Simulation summary

Q: What does TASK give for the scandium copper sulfide ScCuS2 (R-3m, No. 166)?
A: The mean electron mass is 0.87 m_e.

Task: estimate the r2SCAN result for Pd3Pt2Ni3 (R3m) (spins ferromagnetic).
Answer: net moment 0.54 μB/atom

Q: What does PBEsol give for Sr2CaMgCl8 (Cmmm)?
A: The volume is 28.4 Å³/atom.

Q: What does r2SCAN give for the Pd-Cu-Ag compound Pd2Cu2Ag3 (Cm, No. 8) (+3% biaxial strain in the (010) plane)?
A: The density of states within about 0.2 eV of the Fermi level is 0.285 states/eV per atom, the energy relative to the unstrained cell is 2.731 meV/atom and the mean in-plane stress, positive in tension is 0.750 GPa.

Q: What does PBEsol give for BiSbTe2O7 (C2/m, No. 12)?
A: The energy relative to the C2 order is 0.656 meV/atom.

Q: What does r2SCAN+D3(BJ) give for AsCl3 (R-3, No. 148) (at 4 GPa) (remark: without LO-TO splitting)?
A: The top optical phonon is 389 cm-1.

Task: estimate the LDA+U result for the nickel platinum fluoride NiPtF6 (P312, No. 149).
Answer: largest spin moment on one atom 1.817 μB

Task: estimate the LDA result for C6H6TlIO2 (P-1, No. 2) (on the lattice of C6H6AlIO2).
Answer: calculated smallest direct gap 2.682 eV

Task: estimate the PET-OMat-S (machine-learned potential) result for HfZrSi2C4 (P3m1, No. 156).
Answer: elastic constant C44 3.90 GPa and Poisson's ratio (Hill average) 0.398

Q: What does LDA give for B1 CdO (-4.5% uniaxial strain along [001])?
A: The volume is 12.4 Å³/atom.
Measurements on unstrained CdO (Fm-3m) find a volume of 12.95 Å³/atom (diffraction).

Q: What does LDA give for Ti2ReSe2Te4 (P3m1, No. 156) (remark: doubtful: it includes the strain energy of another functional's geometry)?
A: The energy of formation is -0.44 eV/atom.

Task: estimate the HSE06 result for the La-Cu-Pb compound LaCuPb (P6_3mc, No. 186) (+1.5% biaxial strain in the (10-10) plane).
Answer: volume 26.1 Å³/atom

Task: estimate the N12 result for PbGeSeO6 (P312) (-0.75% uniaxial strain along [0001]).
Answer: volume 12.6 Å³/atom

Q: What does MS0 give for the Mn-Mg-Ga compound Mn2Mg5Ga (Pbam, No. 55) (remark: doubtful: it includes the strain energy of another functional's geometry)?
A: The energy of formation is 0.05 eV/atom.

Q: What does PET-OMat-S (machine-learned potential) give for the Zr-Ni-Ga compound ZrNiGa (P6_3/mmc, No. 194)?
A: The bulk modulus is 125 GPa.

Q: What does PET-OMat-S (machine-learned potential) give for the niobium zinc tin carbide Nb4ZnSnC2 (P-6m2, No. 187)?
A: The lowest optical phonon at the zone centre (negative if imaginary) is 66.83 cm⁻¹.